{"compound": "Hf3S5Se", "space_group": "Cm", "method": "optB88-vdW", "remark": "doubtful", "electron effective mass [m₀]": 0.56}
{"compound": "CdCl2-type NiCl2", "space_group": "R-3m", "system": "two-dimensional crystal, layer count 2", "method": "r²SCAN0", "calculated bandgap energy [eV]": 5.86, "measured": "bulk NiCl2 (R-3m): band gap 4.7 eV (single crystal, 100 K, photoconductivity)"}
{"compound": "SnSSe", "space_group": "Imma", "system": "(110) surface, 10.6 Å film", "method": "LAK", "remark": "doubtful: it includes the strain energy of another functional's geometry", "surface energy γ [J/m2]": 0.31}
{"compound": "InGaN2", "space_group": "P3m1", "system": "(11-20) surface, 10.1 Å film", "method": "WC", "CBM depth below vacuum [eV]": 4.52}
{"compound": "Ag3CuSn2(010) surface", "space_group": "Immm", "system": "6.3 Å thick film", "method": "PBE", "remark": "doubtful: it includes the strain energy of another functional's geometry", "surface energy γ [J/m2]": 0.75}
{"compound": "GeSi2O6", "space_group": "C2", "system": "neutral antisite germanium on the silicon sublattice, 36 atoms/cell", "method": "HSEsol", "calculated maximum gap around the Fermi energy [eV]": 6.477, "calculated energy of the lowest unoccupied state relative to the highest occupied state [eV]": 6.477}
{"compound": "LaYO3", "space_group": "P21/m", "system": "neutral oxygen-site vacancy (next to 3 La and 1 Y), 30 atoms/cell", "method": "HSE06@PBE", "calculated maximum gap around the Fermi energy [eV]": 4.095, "calculated energy of the lowest unoccupied state relative to the highest occupied state [eV]": 1.374}
{"compound": "GeBi2Se2Te2", "space_group": "R3m", "system": "sheet, 1 layer", "method": "LDA", "remark": "doubtful", "CBM depth below vacuum [eV]": 5.65}